{"compound": "Sr2H3I", "space_group": "#164", "method": "HSE", "calculated Eg (direct) [eV]": 3.59}
{"compound": "lanthanum zinc nickel oxide La2ZnNiO6", "space_group": "#148", "method": "r²SCAN+DMFT at 600 K, paramagnetic", "maximum root-mean-square z component of the instantaneous local moment in DMFT [μB]": 1.17, "largest long-lived local moment along one axis in paramagnetic DMFT [μB]": 0.00, "paramagnetic DFT+DMFT gap [eV]": 1.47}
{"compound": "Ti2Ni intermetallic", "space_group": "#227", "system": "(110) surface", "method": "r²SCAN", "γ_surf [J/m2]": 2.18}
{"compound": "Al4SiC4", "space_group": "P63mc", "method": "G0W0 with the Wannier-Mott model (from r²SCAN)", "remark": "estimated for the indirect exciton, with the direct one at 2.86 eV, and with the binding by the Wannier-Mott model", "calculated optical band gap (G0W0-BSE) [eV]": 2.15, "measured": "band gap = 2.5 eV (hexagonal wurtzite-type Al4SiC4, phase modulated spectroscopic ellipsometry)"}
{"compound": "SiTeS", "space_group": "#12", "method": "diffusion Monte Carlo on cohesion (with LDA's fixed nodes)", "DMC atomization energy per atom [eV atom⁻¹]": 3.74}
{"compound": "bismuth scandium oxide Bi3ScO6", "space_group": "#148", "system": "gap: G0W0", "method": "the Bethe-Salpeter equation (on r²SCAN's bands, from G0W0's gap)", "calculated first bright exciton energy (based on the G0W0 gap) [eV]": 3.51}
{"compound": "manganese thiogallate", "space_group": "#82", "method": "r²SCAN", "shear modulus G [GPa]": 24, "Young's modulus of elasticity [GPa]": 62}
{"compound": "CaAg intermetallic", "space_group": "#63", "method": "the RPA on the volume (on r²SCAN's orbitals)", "RPA atomic volume [Å^3/atom]": 26.50, "measured": "volume = 27.05 Å³/atom (diffraction)"}